Computed values

rVV10 gives Zr3S3SeTe2 (space group P31m) an elastic constant C44 of 9.68 GPa and a Poisson's ratio (Hill average) of 0.246.
r²SCAN predicts that chalcopyrite AgAlS₂ (space group I4̄2d, #122) (uniaxial [001] strain of +1%) has an energy relative to the unstrained cell of 0.227 meV/atom and a uniaxial stress, positive in tension of 0.345 GPa.
vdW-DF-cx gives Cs2KRbCa4Sb4 (space group I4mm) (-0.5% uniaxial strain along [100]) an energy relative to the unstrained cell of 0.101 meV/atom and a uniaxial stress, positive in tension of -0.163 GPa.
PET-OMAD-S (machine-learned potential) predicts that Cd4AsP7 (space group P2) has a formation energy of -0.09 eV/atom.
WC predicts that LuB (space group P2₁/m, #11) has a calculated band gap of 0.00 eV.
r²SCAN predicts that YSeF (space group P6₃/mmc, #194) has a volume of 18.3 Å³/atom. Experimentally, YSeF (Pnma) has a volume of 21.28 Å³/atom (diffraction).
HSE06 gives ordered Mg₀.₅Hg₀.₅SnP₂ (space group I4̄, #82) a formation energy of -0.21 eV/atom.
r²SCAN gives AlB₃P₂As₂ (space group P3m1, #156) ((0001) in-plane biaxial strain of +1%) (remark: without LO-TO splitting) a highest zone-center phonon of 744 cm-1.
rev-vdW-DF2 gives Sr2TeBr2 (space group R-3m) (remark: without LO-TO splitting) a highest zone-center phonon of 158 cm-1.
HSE06 gives CdSnSe₂ (space group P4/mmm, #123) (lattice parameters set to CdHgSe₂ values) (remark: without LO-TO splitting) a highest zone-center phonon of 142 cm-1.
PBEsol predicts that Co₂TaSi₂ (space group I4/mmm, #139) has a volume of 12.4 Å³/atom.
PBEsol predicts that MoPt3 (space group I4/mmm) (remark: without LO-TO splitting) has a highest zone-center phonon of 185 cm-1.
r²SCAN gives ordered TiPdGe₀.₅Si₀.₅ (space group R3m, #160) (remark: without LO-TO splitting) a highest zone-center phonon of 319 cm-1.
r²SCAN predicts that TaZnAg (space group P4/nmm) (on the lattice of TaAuAg) has a resistivity times mean free path, ρλ (along c) of 22.02 10⁻¹⁶ Ω m².
PBEsol gives Zr4GaO2S (space group P-6m2) an elastic constant C33 of 253.7 GPa, an elastic constant C44 of 112.2 GPa, a Poisson's ratio (Hill average) of 0.292, a longitudinal speed of sound in a polycrystal of 6.280 km/s, a transverse speed of sound in a polycrystal of 3.406 km/s and an elastic Debye temperature of 460.1 K.
PBEsol predicts that ordered Si₀.₇₅Ge₀.₂₅O₂ (space group P2, #3) has a volume of 8.1 Å³/atom.
r2SCAN+D3(BJ) gives SrLu₂S₂H₄ (space group I4/mmm, #139) (+1% uniaxial deformation along [100], cell otherwise fixed) a calculated smallest direct gap of 2.103 eV.
r²SCAN predicts that ZnRhF₆ (space group R3̄, #148) ((0001) in-plane biaxial strain of +2.4%) (remark: without LO-TO splitting) has a highest zone-center phonon of 613 cm-1.
HSE06 predicts that HfSi2GeO8 (space group Cmm2) has a calculated band gap of 4.65 eV.
PET-OMat-S (machine-learned potential) predicts that Mo₃N (space group P6₃22, #182) has a formation energy of -0.25 eV/atom.
SevenNet-0 (machine-learned potential) gives YCoNiB₂ (space group I4̄m2, #119) (remark: without LO-TO splitting) a highest zone-center phonon of 529 cm-1.
HSE06 gives NaTlTe2 (space group P-4m2) a calculated smallest direct gap of 0.696 eV.
PBEsol gives Ga5P3As2 (space group R3m) (remark: doubtful) a static dielectric constant of 13.7.
PBEsol gives TeO3 (space group R-3c) (+1.2% biaxial strain in the (0001) plane) a volume of 12.0 Å³/atom. Experiment gives unstrained TeO3 (R-3c) a volume of 11.35 Å³/atom (diffraction).
MACE-MPA-0 (machine-learned potential) gives Nb₃CON (space group Imm2, #44) (remark: doubtful: it relaxed to a cell whose proportions differ from the given one's by over 8%) a transverse speed of sound in a polycrystal of 3.163 km/s and an elastic Debye temperature of 466.5 K.
HSE06 gives PdCoIn₂ (space group Fm3̄m, #225) a volume of 17.1 Å³/atom.
vdW-DF-cx gives Hg4ZnSeTe4 (space group R3m) a volume of 32.5 Å³/atom.
HSE06 predicts that anti-NiAs-type NbN (uniaxial [0001] strain of -1.6%) has a lowest optical phonon at the zone centre (negative if imaginary) of 182.7 cm⁻¹.
PBE0 gives CdS (space group P6₃mc, #186) (pressurized to 1.5 GPa) a calculated band gap of 2.89 eV. In the lab, CdS (phase not stated) at ambient pressure shows a band gap of 2.4 eV (direct, bulk).
HSE06 gives La3In2Ga (space group P-3m1) a lowest optical phonon at the zone centre (negative if imaginary) of 62.22 cm⁻¹.
SOGGA gives MgLa₂ZrO₆ (space group R3̄, #148) a hole mass (harmonic mean over directions) of 1.097 m_e.
HISS gives AgFeS₂ (space group I4̄, #82) (remark: without LO-TO splitting) a highest zone-center phonon of 373 cm-1.